{"formula": "TaGaSr2O6", "sg": "I4/m, No. 87", "xc": "r²SCANh", "calculated band gap [eV]": 5.51}
{"formula": "GaAuHf", "sg": "F-43m, No. 216", "xc": "DFT-HSE06", "calculated least direct gap [eV]": 1.31}
{"formula": "SrSiN2", "sg": "Pna21, No. 33", "xc": "DFT-r2SCAN", "volume [Å³/atom]": 13.6, "observed": "SrSiN2 (P21/c): volume = 13.71 Å³/atom (150 K, diffraction)"}
{"formula": "Zn2Pt2K", "sg": "I4/mmm, No. 139", "xc": "DFT-r2SCAN", "density [g/cm³]": 9.40, "energy above competing phases [meV/atom]": 160, "cohesive energy [eV/atom]": 3.38, "states at Fermi level [per eV per atom]": 0.27}
{"formula": "Ni3GaC", "sg": "Pm-3m", "xc": "DFT-r2SCAN", "formation energy [eV/atom]": -0.07}
{"formula": "ScLi2RbF6", "sg": "R3m, No. 160", "xc": "DFT-r2SCAN", "density [g/cm³]": 2.94, "energy above competing phases [meV/atom]": 77, "cohesive energy [eV/atom]": 4.85}
{"formula": "Yb2ZrS4", "sg": "I4/mmm", "xc": "DFT-r2SCAN", "density [g/cm³]": 5.97, "energy above competing phases [meV/atom]": 79, "cohesive energy [eV/atom]": 5.22, "states at Fermi level [per eV per atom]": 0.23}
{"formula": "Cs2GeCl6", "sg": "Fm-3m, No. 225", "xc": "DFT-HSE06", "calculated band gap [eV]": 3.46}
{"formula": "Ba2MnReO6", "sg": "Fm-3m", "xc": "DFT-r2SCAN", "volume [Å³/atom]": 13.6}
{"formula": "V5C2H4", "sg": "I4/mmm, No. 139", "xc": "DFT-PBE", "formation energy [eV/atom]": -0.32}
{"formula": "Li11BiO8", "sg": "P-1", "xc": "DFT-r2SCAN", "formation energy [eV/atom]": -1.84}
{"formula": "NbLiB2H", "sg": "Pmmn, No. 59", "xc": "DFT-r2SCAN", "volume [Å³/atom]": 9.6}
{"formula": "CsSbTe2", "sg": "R-3m, No. 166", "xc": "r²SCAN+rVV10", "formation energy [eV/atom]": -0.62}
{"formula": "OsNaO3", "sg": "R-3, No. 148", "xc": "DFT-r2SCAN", "net magnetic moment [μB/atom]": 0.00}
{"formula": "CuFe2S6", "sg": "Pmn21", "xc": "DFT-PBE", "net magnetic moment [μB/atom]": 0.00}
{"formula": "CeBr3", "sg": "P63/m", "xc": "DFT-r2SCAN", "shear modulus [GPa]": 15, "Young's modulus [GPa]": 39}
{"formula": "Os2YP2", "sg": "I4/mmm, No. 139", "xc": "DFT-r2SCAN", "bulk modulus [GPa]": 183}
{"formula": "Zr2Te4O11Cl2", "sg": "P-1, No. 2", "xc": "r²SCAN+rVV10", "formation energy [eV/atom]": -1.96}
{"formula": "Cr2Lu3Cs5S10", "sg": "C2/m, No. 12", "xc": "r²SCAN+rVV10", "net magnetic moment [μB/atom]": 0.00}
{"formula": "ordered Zr2.5Ti0.5O", "sg": "P2221, No. 17", "xc": "DFT-PBEsol", "formation energy [eV/atom]": -1.45}
{"formula": "HgGaI3Br", "sg": "P-1", "xc": "optB86b-vdW", "net magnetic moment [μB/atom]": 0.00}
{"formula": "GaZnSbTe", "sg": "P3m1, No. 156", "xc": "r²SCAN+rVV10", "density [g/cm³]": 5.63, "energy above competing phases [meV/atom]": 16, "cohesive energy [eV/atom]": 2.86}
{"formula": "NaBC5", "sg": "Pm, No. 6", "xc": "DFT-r2SCAN", "shear modulus [GPa]": 81, "Young's modulus [GPa]": 199}
{"formula": "ThPbF6", "sg": "Pmma, No. 51", "xc": "r²SCAN+rVV10", "volume [Å³/atom]": 13.7}